Benchmark for K2Mg2Be3F12 (P213)

Volume
- calculated, r²SCAN: 12.59 Å³/atom
- measured: 12.67 Å³/atom (diffraction)